DFT results

tetragonal Sr2ZrTiO6 (P4/mmm) was studied in PBEsol, where its ΔEf equals -3.27 eV/atom.
Within HSE06+D3(BJ), orthorhombic In3P2Sb (Imm2) is found to have a calculated energy band gap of 0.64 eV.
Within r2SCAN, rhombohedral W2CSi (R-3m) (at 3 GPa) is found to have a lattice parameter along the a axis of 2.889 Å, a c lattice constant of 20.68 Å, a theoretical density of 13.59 g/cc, an average nearest-neighbor distance of 2.274 Å, a shortest Si nearest-neighbour distance of 2.695 Å and a largest Si–ligand distance in the first coordination shell of 2.889 Å.
Within PBEsol, a 2D sheet of GeSe2 is found to have a workfunction of 5.55 eV.
tetragonal ordered Sc0.5In0.5N (P4/mmm) was studied in LDA (remark: without LO-TO splitting), where its highest phonon wavenumber at q = 0 (without LO–TO splitting) equals 524 cm⁻¹.
monoclinic NaTlSb2Se4 (C2/m) (+1% uniaxial strain along [001]) was studied in HSE06@PBE, where its calculated Eg^dir equals 0.939 eV.
Within PBEsol, HfGeSi2O8 (C2/m) is found to have a calculated Eg^dir of 3.243 eV.
YGa2BN4 (Pm) was studied in PBE, where its average Y-site bond length (4 nearest neighbors) equals 2.231 Å.
Within MACE-MPA-0 (machine-learned potential), MgHgZnO3 (P3m1) is found to have an elastic tensor component C44 of 20.14 GPa.
defect chalcopyrite ZnGa2S4 was studied in LDA, where its cell volume per atom equals 19.7 A^3/atom.
MnPS3 (C2/m) was studied in r2SCAN, where its calculated Eg^dir equals 1.897 eV. Experimentally, it has a band gap of 3.0 eV.
monoclinic In4GaAlAs6 (Cm) was studied in LDA, where its cell volume per atom equals 25.7 A^3/atom.